First-principles data

Task: estimate the PET-OMAD-S (machine-learned potential) result for Sr2RhAg [P4/mmm] (remark: without LO-TO splitting).
Answer: highest optical phonon frequency at Γ 148 cm-1

Task: estimate the PET-OMat-S (machine-learned potential) result for L12 Ni3Ge (remark: without LO-TO splitting).
Answer: highest optical phonon frequency at Γ 287 cm-1

Task: estimate the PBEsol result for K2CoF2Br2 [C2/m] ((001) biaxial strain, ε = +2%) (remark: without LO-TO splitting).
Answer: highest optical phonon frequency at Γ 448 cm-1

Task: estimate the HSE06 result for Li2O [Fm-3m] (+4.5% uniaxial strain along [001], other dimensions held) (remark: without LO-TO splitting).
Answer: highest optical phonon frequency at Γ 538 cm-1
Measurements on unstrained Li2O (antifluorite, Fm-3m) find a highest zone-centre phonon of 520 cm⁻¹ (powder, Raman spectroscopy).

Task: estimate the r2SCAN result for MoFe2ScN [P4/mmm] (remark: not the ground state; without LO-TO splitting).
Answer: highest optical phonon frequency at Γ 526 cm-1

Task: estimate the r2SCAN+D3(BJ)-ATM result for cubic spinel Ge3N4 (remark: without LO-TO splitting).
Answer: highest optical phonon frequency at Γ 862 cm-1
Measurements on Ge3N4 (Fd-3m) find a highest zone-centre phonon of 856 cm⁻¹ (powder, Raman spectroscopy).

Task: estimate the SevenNet-0 (machine-learned potential) result for Y2Sc6N [Fm-3m] (remark: without LO-TO splitting).
Answer: highest optical phonon frequency at Γ 310 cm-1

Q: What does PET-OMat-S (machine-learned potential) give for V3B4 [Immm] (remark: without LO-TO splitting)?
A: The highest optical phonon frequency at Γ is 884 cm-1.

Task: estimate the PET-OMAD-S (machine-learned potential) result for Ag2GeS3 [Cc] (remark: without LO-TO splitting).
Answer: highest optical phonon frequency at Γ 400 cm-1

Task: estimate the r2SCAN result for InGa2Al2P5 [Cm] (remark: without LO-TO splitting).
Answer: highest optical phonon frequency at Γ 440 cm-1

Task: estimate the MACE-MPA-0 (machine-learned potential) result for In4Al3N2Sb5 [R3m] (remark: without LO-TO splitting).
Answer: highest optical phonon frequency at Γ 682 cm-1

Task: estimate the r2SCAN result for Mn3Co4Pb [I4/mmm] (remark: without LO-TO splitting).
Answer: highest optical phonon frequency at Γ 283 cm-1

Task: estimate the PBEsol result for Au2AsPO8 [C2] ([010] axis strained uniaxially by +2.4%) (remark: without LO-TO splitting).
Answer: highest optical phonon frequency at Γ 1010 cm-1

Q: What does r2SCAN give for GaAl5PAs5 [P3m1] (-1.2% biaxial strain in the (0001) plane) (remark: without LO-TO splitting)?
A: The highest optical phonon frequency at Γ is 448 cm-1.

Q: What does PBEsol give for brookite TiO2 [Pbca] (-0.8% uniaxial strain along [001]) (remark: without LO-TO splitting)?
A: The highest optical phonon frequency at Γ is 849 cm-1.
When unstrained TiO2 (P42/mnm) is measured, the highest zone-centre phonon is 828 cm⁻¹ (300 K, polarised Raman).

Task: estimate the SevenNet-l3i5 (machine-learned potential) result for Ca2Au2PSb [P3m1] (remark: without LO-TO splitting).
Answer: highest optical phonon frequency at Γ 181 cm-1

Q: What does optB88-vdW give for OsO4 [I-42m] (pressure: 6 GPa) (remark: without LO-TO splitting)?
A: The highest optical phonon frequency at Γ is 987 cm-1.

Q: What does HSE03 give for K3Na6As2P [Immm] ((010) biaxial strain, ε = +3%) (remark: without LO-TO splitting)?
A: The highest optical phonon frequency at Γ is 202 cm-1.

Q: What does AM05 give for Ba5Sb2OS [P4/mmm] (remark: without LO-TO splitting)?
A: The highest optical phonon frequency at Γ is 256 cm-1.

Task: estimate the PBEsol result for RbKAg2Te2 [P-3m1] (remark: without LO-TO splitting).
Answer: highest optical phonon frequency at Γ 145 cm-1

Q: What does PET-OMAD-S+D3(BJ) (machine-learned potential) give for InAl4As2Sb3 [Cm] ([010] axis strained uniaxially by +1%) (remark: without LO-TO splitting)?
A: The highest optical phonon frequency at Γ is 349 cm-1.

Task: estimate the PBEsol result for ScYN2 [P4/nmm] (remark: without LO-TO splitting).
Answer: highest optical phonon frequency at Γ 607 cm-1

Q: What does r2SCAN give for In7As2Sb5 [R3m] ([11-20] axis strained by +1.5%, remaining dimensions unchanged) (remark: without LO-TO splitting)?
A: The highest optical phonon frequency at Γ is 205 cm-1.

Task: estimate the r2SCAN result for MgGa2Se2Te2 [C2] (remark: without LO-TO splitting).
Answer: highest optical phonon frequency at Γ 268 cm-1